Calculated properties

## Au1 Ni1 Y1 [Imma, No. 74], constrained to the YPtNi lattice
r2SCAN+rVV10 results
density of states within about 0.2 eV of the Fermi level: 0.575 states/eV per atom

## Ga1 H5 Sr1 [F-43m, No. 216]
MS2 results
remark: doubtful: it includes the strain energy of another functional's geometry
formation energy: -0.21 eV per atom

## O4 Sb1 W1 [Pnc2, No. 30]
PET-OMAD-S (machine-learned potential) results
remark: doubtful: it relaxed to a cell whose proportions differ from the given one's by over 8%
highest zone-centre vibration of the computed cell: 745.9 cm⁻¹

## Bi1 In1 Sb2 Te6 [Cm, No. 8]
DFT (LDA) results
density of states within about 0.2 eV of the Fermi level: 0.076 states/eV per atom

## Ga1 Ir1 Mg1 Sr1 [R3m, No. 160]
rVV10 results
remark: doubtful
mean Fermi velocity: 4.290 10⁵ m/s

## Zr3TiNb2N6 [C2/m]
DFT-HSE06 results
formation energy: -1.55 eV per atom

## Bi2 Hf1 O6 Sr1 [R3, No. 146], P = 9 GPa
DFT-PBEsol results
volume: 14.1 Å³ per atom

## Al6 Cu2 Pt1 Rh3 [I4mm, No. 107]
DFT-PBEsol results
volume: 13.2 Å³ per atom

## La2 Rh1 Sc1 Zn2 [I4/mmm, No. 139]
HISS+SOC results
calculated band gap: 0.00 eV

## calcium thioaluminate (CaAl2S4) [R-3m, No. 166]
HSE06+D3(BJ) results
volume: 21.4 Å³ per atom

## Ga2 O5 Zn2 [R3m, No. 160]
DFT-HSE06 results
formation energy: -1.72 eV per atom

## magnesium gallium oxide (MgGa2O4) [Cmcm, No. 63]
MACE-MPA-0 (machine-learned potential) results
remark: without LO-TO splitting
highest zone-center phonon: 663 cm⁻¹
experiment: MgGa2O4 (alloy, Fd-3m): highest zone-centre phonon 744 cm⁻¹ (Raman)

## lithium hexafluorotitanate (Li2TiF6) [P-31m, No. 162], [0001]–[1-100] shear strain: +1.12%
rev-vdW-DF2 results
energy relative to the unstrained cell: 0.179 meV/atom
shear stress: 0.494 GPa

## Fe5 Zr1 [F-43m, No. 216], P = 5 GPa
DFT-PBEsol results
remark: without LO-TO splitting
highest zone-center phonon: 430 cm⁻¹

## Cd1 Hg4 Se1 Te4 [R3m, No. 160]
DFT-r2SCAN results
remark: without LO-TO splitting
highest zone-center phonon: 159 cm⁻¹

## Zr4Ag4AlGa3 [Imm2]
DFT-HSE06 results
volume: 18.4 Å³ per atom